{"formula": "Al₄Co₃Pt", "sg": "P4/mmm, #123", "xc": "r²SCAN", "elastic constant C33 [GPa]": 287.8, "elastic constant C44 [GPa]": 129.7, "Poisson's ratio (Hill average)": 0.253, "longitudinal speed of sound in a polycrystal [km/s]": 6.600, "transverse speed of sound in a polycrystal [km/s]": 3.793, "elastic Debye temperature [K]": 547.3}
{"formula": "Al₄CuRh₃", "sg": "P4/mmm, #123", "xc": "HSE06", "elastic constant C33 [GPa]": 276.8, "elastic constant C44 [GPa]": 117.9, "Poisson's ratio (Hill average)": 0.260, "longitudinal speed of sound in a polycrystal [km/s]": 6.578, "transverse speed of sound in a polycrystal [km/s]": 3.745, "elastic Debye temperature [K]": 525.5}
{"formula": "TiO₂", "sg": "P4₂/mnm, #136", "case": "on the lattice of SnO2", "experimental value": "unstrained TiO2 (P42/mnm): C33 480 GPa, Poisson's ratio 0.276 (Hill average of measured elastic constants); unstrained TiO2 (rutile, P42/mnm): C44 125 GPa (single crystal, 293 K), longitudinal speed of sound 9.2 km/s (polycrystal), transverse speed of sound 5.04 km/s, Debye temperature 781 K (from elastic constants, averaged acoustic velocities)", "xc": "PBEsol", "elastic constant C33 [GPa]": 235.8, "elastic constant C44 [GPa]": 83.82, "Poisson's ratio (Hill average)": 0.171, "longitudinal speed of sound in a polycrystal [km/s]": 7.188, "transverse speed of sound in a polycrystal [km/s]": 4.528, "elastic Debye temperature [K]": 644.2}
{"formula": "NbCrN", "sg": "P4/nmm", "xc": "PBEsol", "elastic constant C33 [GPa]": 540.5, "elastic constant C44 [GPa]": 126.6, "Poisson's ratio (Hill average)": 0.260, "longitudinal speed of sound in a polycrystal [km/s]": 8.180, "transverse speed of sound in a polycrystal [km/s]": 4.657, "elastic Debye temperature [K]": 695.0}
{"formula": "La₂PAs", "sg": "P4/mmm, #123", "xc": "PBEsol", "elastic constant C33 [GPa]": 175.8, "elastic constant C44 [GPa]": 30.51, "Poisson's ratio (Hill average)": 0.252, "longitudinal speed of sound in a polycrystal [km/s]": 4.816, "transverse speed of sound in a polycrystal [km/s]": 2.773, "elastic Debye temperature [K]": 303.4}
{"formula": "CaAgSb", "sg": "P-6m2", "xc": "PBEsol", "elastic constant C33 [GPa]": 48.97, "elastic constant C44 [GPa]": 23.85, "Poisson's ratio (Hill average)": 0.269, "longitudinal speed of sound in a polycrystal [km/s]": 3.812, "transverse speed of sound in a polycrystal [km/s]": 2.144, "elastic Debye temperature [K]": 242.8}
{"formula": "MgCdHg2S4", "sg": "R3m", "xc": "PBEsol", "elastic constant C33 [GPa]": 91.35, "elastic constant C44 [GPa]": 14.61, "Poisson's ratio (Hill average)": 0.372, "longitudinal speed of sound in a polycrystal [km/s]": 3.818, "transverse speed of sound in a polycrystal [km/s]": 1.724, "elastic Debye temperature [K]": 199.0}
{"formula": "Pb₂CsF₅", "sg": "I4/mmm, #139", "xc": "vdW-DF3-opt2", "elastic constant C33 [GPa]": 35.45, "elastic constant C44 [GPa]": 1.23, "Poisson's ratio (Hill average)": 0.374}
{"formula": "RbCdInCl6", "sg": "P312", "xc": "optPBE-vdW", "elastic constant C33 [GPa]": 15.31, "elastic constant C44 [GPa]": 8.70, "Poisson's ratio (Hill average)": 0.335, "longitudinal speed of sound in a polycrystal [km/s]": 2.964, "transverse speed of sound in a polycrystal [km/s]": 1.476, "elastic Debye temperature [K]": 156.5}
{"formula": "Sr₂Ca₂SiGe", "sg": "P4̄m2, #115", "xc": "vdW-DF-C09", "elastic constant C33 [GPa]": 74.53, "elastic constant C44 [GPa]": 12.10, "Poisson's ratio (Hill average)": 0.281, "longitudinal speed of sound in a polycrystal [km/s]": 4.403, "transverse speed of sound in a polycrystal [km/s]": 2.432, "elastic Debye temperature [K]": 251.9}
{"formula": "Nb4Au3", "sg": "P6/mmm", "xc": "HSE06", "elastic constant C33 [GPa]": 321.2, "elastic constant C44 [GPa]": 77.34, "Poisson's ratio (Hill average)": 0.346, "longitudinal speed of sound in a polycrystal [km/s]": 4.646, "transverse speed of sound in a polycrystal [km/s]": 2.256, "elastic Debye temperature [K]": 289.4}
{"formula": "La4Ni6Pt2SiGe7", "sg": "I-42m", "xc": "r²SCAN", "elastic constant C33 [GPa]": 188.6, "elastic constant C44 [GPa]": 73.51, "Poisson's ratio (Hill average)": 0.330}
{"formula": "NbCs₃O₈", "sg": "I4̄2m, #121", "xc": "PBEsol", "elastic constant C33 [GPa]": 40.97, "elastic constant C44 [GPa]": 8.26, "Poisson's ratio (Hill average)": 0.328, "longitudinal speed of sound in a polycrystal [km/s]": 3.126, "transverse speed of sound in a polycrystal [km/s]": 1.583, "elastic Debye temperature [K]": 199.6}
{"formula": "Sc2LiCu2", "sg": "I4/mmm", "case": "on the lattice of Sc2PtCu2", "xc": "PBEsol", "elastic constant C33 [GPa]": 134.8, "elastic constant C44 [GPa]": 42.48, "Poisson's ratio (Hill average)": 0.322, "longitudinal speed of sound in a polycrystal [km/s]": 5.282, "transverse speed of sound in a polycrystal [km/s]": 2.707, "elastic Debye temperature [K]": 360.8}
{"formula": "Bi₂NiRuTi₂", "sg": "I4̄2d, #122", "xc": "LC-ωPBE", "elastic constant C33 [GPa]": 274.2, "elastic constant C44 [GPa]": 66.08, "Poisson's ratio (Hill average)": 0.316, "longitudinal speed of sound in a polycrystal [km/s]": 5.063, "transverse speed of sound in a polycrystal [km/s]": 2.625, "elastic Debye temperature [K]": 332.0}
{"formula": "RhRuHf₆", "sg": "I4/mmm, #139", "xc": "PBEsol", "elastic constant C33 [GPa]": 184.5, "elastic constant C44 [GPa]": 77.05, "Poisson's ratio (Hill average)": 0.311, "longitudinal speed of sound in a polycrystal [km/s]": 3.978, "transverse speed of sound in a polycrystal [km/s]": 2.083, "elastic Debye temperature [K]": 260.2}